AM05 predicts that ZrGeO₄ (space group Cmmm) (ε_biax = +0.8% in the (010) plane) has a volume of 11.3 Å³ per atom. As measured, unstrained ZrGeO4 (I41/a) has a volume of 10.41 Å³/atom (diffraction).
r2SCAN+D4 gives ZnSbSe₂S (space group P1̄) a mean electron mass of 0.14 electron masses.
HISS predicts that NbTiSi4 (space group C2/m) has an elastic Debye temperature of 686.2 K.
optB86b-vdW predicts that Ba₂Bi₃ (space group C2/m) has a density of states within about 0.4 eV of the Fermi level of 0.430 states/eV per atom.